Calculated properties

crystal; symmetry; system; experimental value; method; remark; V/N [Å3/atom]
orthorhombic silver iodide; Cmme; -; AgI (P6mm): volume 34.45 Å³/atom (diffraction); PET-OMAD-S+D3(BJ) (machine-learned potential); doubtful: it relaxed to a cell whose proportions differ from the given one's by over 8%; 29.4
tetragonal LiY2AuO2Te2; P-4m2; -; -; DFT-LDA; -; 18.6
orthorhombic zirconium aluminum silicide (Zr2AlSi2); Immm; -; -; DFT-LDA; -; 16.6
hexagonal diamond silicon; -; +0.75% (0001) biaxial strain; unstrained Si (Fd-3m): volume 20.02 Å³/atom (300 K, diffraction); EDIP (force field); -; 20.2
hexagonal titanium nickel silicide (TiNi2Si); P63/mmc; -; -; SCAN; -; 12.2
PNO2F6; C2/m; at 1 GPa; -; rVV10; -; 11.4
hexagonal vanadium gold tin carbide (V4AuSnC2); P-6m2; -; -; rVV10; -; 13.4
HfRuNiSi2; I-4m2; -; -; DFT-LDA; -; 13.9
orthorhombic ordered In0.25Ga0.75As; Pmm2; +0.5% (010) biaxial strain; -; r2SCAN meta-GGA; -; 24.3
D022 VNi3; I4/mmm; +0.75% (001) biaxial strain; unstrained VNi3 (I4/mmm): volume 11.14 Å³/atom (diffraction); PET-OMAD-S (machine-learned potential); -; 10.8
trigonal PbZrP2O8; P-3m1; -; -; r2SCANh+SOC; -; 14.2
rhombohedral ordered CdS0.25Se0.75; R3m; -2% (0001) biaxial strain; -; DFT (PBEsol); -; 26.6
rhombohedral sodium lutetium selenide (NaLuSe2); R-3m; -; -; r2SCAN meta-GGA; -; 24.5
orthorhombic intermetallic MgTiCu4; Cmmm; -; -; DFT (PBEsol); -; 13.1
monoclinic potassium calcium lead oxide (K2CaPbO4); P2/m; -; -; r2SCAN+rVV10; -; 15.5
orthorhombic tungsten vanadium oxide (WVO4); Imm2; -; -; HSE06 hybrid DFT; doubtful; 18.1